{"compound": "tetragonal Ba2RuTaO6", "space_group": "P4/mmm", "method": "DFT-PBE", "volume [Å^3/atom]": 13.6}
{"compound": "tetragonal CuAuRe2O8", "space_group": "I-4", "method": "DFT-PBEsol", "mass density [g/cm^3]": 8.060, "average nearest-neighbor distance [Å]": 1.825, "lattice parameter along the a axis [Å]": 5.563, "c lattice constant [Å]": 10.13, "average nearest-neighbor distance at the 8-coordinate Cu site [Å]": 2.474}
{"compound": "orthorhombic TaW2Si6", "space_group": "C222", "method": "PET-OMat-S (machine-learned potential)", "volume [Å^3/atom]": 14.0}
{"compound": "rhombohedral LiBiTi2O6", "space_group": "R3", "system": "-1% isotropic strain within the (0001) plane", "method": "DFT-PBE", "remark": "doubtful", "harmonic average of the effective mass of holes over crystal directions [m₀]": 1.982}
{"compound": "BiAlO3", "space_group": "R3m", "method": "DFT-PBEsol", "CBM effective mass [m₀]": 0.26}
{"compound": "FeB-type hafnium monosilicide", "method": "DFT-PBEsol", "volume [Å^3/atom]": 16.8, "expt.": "volume 16.97 Å³/atom (diffraction)"}
{"compound": "trigonal ordered Cd0.75Hg0.25Se", "space_group": "P3m1", "method": "B3PW91", "calculated E_g^dir [eV]": 1.157}
{"compound": "hexagonal ordered Si0.5Ge0.5", "space_group": "P6_3/mmc", "method": "AM05", "ΔE_f [eV atom⁻¹]": 0.28}
{"compound": "CoNi3Si8", "space_group": "Pmmm", "method": "DFT-PBE", "longest Si–neighbour distance in the first coordination sphere [Å]": 2.362}
{"compound": "rhombohedral CuGaPCl", "space_group": "R3m", "system": "+3% strain applied along the [0001] axis", "method": "DFT-PBEsol", "volume [Å^3/atom]": 20.5}
{"compound": "hexagonal Ti6BSi2", "space_group": "P-62m", "system": "(0001)-plane biaxial strain: +3%, cell clamped out of plane", "method": "DFT-PBEsol", "DOS near E_F (about ±0.2 eV) [states/eV per atom]": 0.656}
{"compound": "PbSi", "space_group": "F-43m", "method": "DFT-PBE", "remark": "without LO-TO splitting", "highest optical phonon frequency at Γ [cm^-1]": 271}
{"compound": "orthorhombic SrAl2ZrO6", "space_group": "Imm2", "system": "P = 3 GPa", "method": "PET-MAD-S 1.6 (machine-learned potential)", "volume [Å^3/atom]": 10.1}
{"compound": "orthorhombic NiCu3Al4", "space_group": "Pmmm", "system": "+3.6% strain applied along the [100] axis", "method": "DFT-PBEsol", "calculated energy gap [eV]": 0.00}
{"compound": "titanium(IV) oxide (anatase)", "method": "Buckingham (force field)", "energy relative to the Pnma phase [meV atom⁻¹]": -242.8}
{"compound": "rhombohedral CSi9", "space_group": "R3m", "method": "GFN1-xTB (tight binding)", "remark": "without LO-TO splitting", "highest optical phonon frequency at Γ [cm^-1]": 645}
{"compound": "rhombohedral CuMgSe2", "space_group": "R3m", "system": "-2% strain applied along the [0001] axis", "method": "PET-OMat-S (machine-learned potential)", "total energy per atom referenced to zero strain [meV atom⁻¹]": 1.525, "uniaxial stress (tension positive) [GPa]": -1.026}
{"compound": "Ni3TeO6", "space_group": "R3", "method": "DFT (r2SCAN)", "remark": "not the ground state; doubtful: it includes the strain energy of another functional's geometry", "ΔE_f [eV atom⁻¹]": -1.16, "expt.": "formation enthalpy -1265 kJ/mol (powder, 298 K, transpiration vapour pressure)"}
{"compound": "VCrSi4", "space_group": "P2", "method": "DFT-PBE", "volume [Å^3/atom]": 12.3}
{"compound": "gallium monosulfide", "system": "freestanding sheet", "method": "LAK", "ΔE_f [eV atom⁻¹]": -0.84}
{"compound": "orthorhombic Ni5AuSn2", "space_group": "Amm2", "system": "P = 5 GPa", "method": "DFT-PBEsol", "lattice parameter along the a axis [Å]": 4.273, "b [Å]": 5.428, "c lattice constant [Å]": 9.017, "mass density [g/cm^3]": 11.56, "average nearest-neighbor distance [Å]": 2.548, "average nearest-neighbor distance at the 12-coordinate Au site [Å]": 2.660}
{"compound": "InGa2AlO6", "space_group": "R3", "system": "+0.5% biaxial strain in the (0001) plane", "method": "PBE0@PBE", "calculated energy gap [eV]": 4.58}
{"compound": "monoclinic LuScTa2O8", "space_group": "Cm", "system": "-3% strain applied along the [100] axis", "method": "DFT-PBE", "total energy per atom referenced to zero strain [meV atom⁻¹]": 7.569, "uniaxial stress (tension positive) [GPa]": -5.354}
{"compound": "monoclinic Ge2BiSbS5", "space_group": "Cm", "system": "-1% strain applied along the [001] axis", "method": "DFT-PBEsol", "volume [Å^3/atom]": 22.9}